DFT results

At the DFT-PBE level, orthorhombic Ta₄RhAl₁₁ in C222 shows a near-Fermi-level density of states (DOS, window half-width ≈ 0.4 eV) of 0.396 states/eV per atom.
At the PBE+D3(BJ) level, hexagonal ZnSe in P6₃/mmc shows a density of 6.452 g cm⁻³, an avg. NN distance rNN of 2.648 Å, a lattice constant a of 3.754 Å, a c of 6.090 Å and a shortest interatomic distance involving Zn of 2.648 Å. Experimentally, ZnSe (F-43m) has a density of 5.16 g/cm³.
According to r2SCAN+D3(BJ), LiI in Fm-3m (at 2 GPa) has a mean atomic volume of 24.6 Å³ per atom. In experiments on LiI (Fm-3m) at ambient pressure, the volume is 27.00 Å³/atom (diffraction).
According to DFT-PBEsol, matlockite PbFCl (P = 4 GPa) has a hole effective mass (harmonic mean over directions) of 0.847 m0.
At the DFT-PBEsol level, cubic CaMgGe in F-43m shows a ν_VRH of 0.218, a longitudinal wave speed cL in a polycrystal of 5.338 km s⁻¹, a shear sound speed (polycrystalline) of 3.205 km s⁻¹ and a Debye temperature from elastic constants of 360.0 K.
According to PET-OMat-S (machine-learned potential), a two-dimensional crystal of NbS₂ (remark: without LO-TO splitting) has a highest Γ-point phonon frequency of 380 cm-1.
According to DFT (LDA), tetragonal CaOsO₂Se in P4/mmm has a near-Fermi-level density of states (DOS, window half-width ≈ 0.2 eV) of 0.397 states/eV per atom.
According to SevenNet-l3i5 (machine-learned potential), orthorhombic SrCaTi₂O₆ in Cmmm (-1% (001) biaxial strain) has an E(ε) − E(0) of 2.174 meV atom⁻¹ and a mean biaxial stress (tension positive) of -2.927 GPa.
According to r2SCAN+rVV10, trigonal Y₂S₂Se in P-3m1 (remark: doubtful: it includes the strain energy of another functional's geometry) has a formation enthalpy of -1.88 eV atom⁻¹.
According to DFT-PBE, VCo2AlO6 in R3 (remark: doubtful) has a formation enthalpy of -1.82 eV atom⁻¹.
At the DFT-PBEsol level, RbCaBr3 in Pm-3m shows a formation enthalpy of -2.07 eV atom⁻¹.
According to DFT-PBE, tetragonal ScPO₄ in I-4 has an incompressibility of 47 GPa.
According to HSE06@PBE, a two-dimensional crystal of HfSSe (+3.2% uniaxial strain along the shortest lattice vector, other dimensions fixed) has a theoretical Eg^dir of 2.399 eV.
At the PET-OMat-S (machine-learned potential) level, cubic Cr₃Te in Fm-3m shows a mean atomic volume of 14.1 Å³ per atom.
According to DFT (LDA), tetragonal NaLaVO₄ in I4mm ([001]–[100] shear strain: +3.6%) has a theoretical electronic band gap of 0.00 eV.
According to DFT-PBEsol, Cu2ZnGeTe4 in I-42m has a density of 6.042 g cm⁻³, an avg. NN distance rNN of 2.558 Å, a lattice constant a of 5.994 Å, a c of 11.86 Å and an average Te-site bond length (4 nearest neighbors) of 2.588 Å. Measurements on Cu2ZnGeTe4 (I-42m) find a density of 6.067 g/cm³ (stannite, 300 K, X-ray) and a = 5.99 Å (powder).
According to DFT-PBEsol, tetragonal Sr₂ZrRuO₆ in I4/m (+3% (001) biaxial strain) has a mean atomic volume of 13.4 Å³ per atom.
At the DFT (LDA) level, hexagonal SnMoS₄ in P-6m2 ((0001) plane strained biaxially by +2%, remaining dimensions unchanged) (remark: without LO-TO splitting) shows a highest Γ-point phonon frequency of 416 cm-1.
At the DFT-PBE level, trigonal PbSiC₂ in P3m1 ((0001) plane strained biaxially by -3%, remaining dimensions unchanged) shows an E(ε) − E(0) of 29.91 meV atom⁻¹ and a mean biaxial stress (tension positive) of -11.81 GPa.
According to DFT-PBE, Ti2CoP2 in P63/mmc has a lattice constant a of 3.764 Å and a c of 11.17 Å.
At the DFT-PBE level, orthorhombic BaSrZr₂O₆ in Amm2 (+1.6% (100) biaxial strain) shows a lattice constant a of 8.334 Å, a unit-cell edge length b of 6.041 Å, a c of 6.053 Å, a density of 5.487 g cm⁻³, an avg. NN distance rNN of 2.221 Å and a shortest O nearest-neighbour distance of 2.066 Å.
According to WC, orthorhombic Ta₂CuAl in Pmmm (remark: doubtful) has an average Fermi velocity of 3.657 10⁵ m/s.
At the MACE-MPA-0+D3(BJ) (machine-learned potential) level, monoclinic Pb₃ZrTi₂O₉ in Pm ((001) plane strained biaxially by +3.6%, remaining dimensions unchanged) shows an E(ε) − E(0) of 25.17 meV atom⁻¹ and a mean biaxial stress (tension positive) of 7.581 GPa.
According to rigid-ion Morse (force field), Zn2SnGeO6 in R3 (+2% biaxial strain in the (0001) plane) has a mean atomic volume of 10.5 Å³ per atom.
At the GW (G₀W₀@PBE) level, wurtzite AlSb in P6₃mc ([1-100]–[0001] shear strain: +3%) shows a theoretical electronic band gap of 1.58 eV. As measured, unstrained AlSb (F-43m) has a band gap of 1.6 eV (300 K).
According to DFT-PBEsol, SnGe5Si10 in P1 has a hole effective mass (harmonic mean over directions) of 0.169 m0.
According to DFT-PBE, tetragonal HoMn₄As₂ in P4₂/mnm has a lattice constant a of 7.348 Å and a c of 3.821 Å.
According to PW91, MoWN2 in P-6m2 (P-6m2 order with 12% unlike pairs) has a near-Fermi-level density of states (DOS, window half-width ≈ 0.4 eV) of 0.461 states/eV per atom.
According to SevenNet-l3i5 (machine-learned potential), HfSiC2 in P63mc has a lowest ω_opt(Γ) (< 0 if imaginary) of 45.81 cm-1.
According to DFT-PBE, LaSc2BO6 in R32 has a density of 4.546 g cm⁻³, an avg. NN distance rNN of 1.804 Å, a lattice constant a of 5.284 Å, a c of 15.21 Å and an average Sc-site bond length (6 nearest neighbors) of 2.174 Å.
At the DFT (LDA) level, trigonal Au₄Cu₂Pd₃Sn₃ in P3m1 shows a near-Fermi-level density of states (DOS, window half-width ≈ 0.4 eV) of 0.541 states/eV per atom.
According to DFT (r2SCAN), trigonal MgSn₅O₆ in P3m1 has a theoretical electronic band gap of 0.97 eV.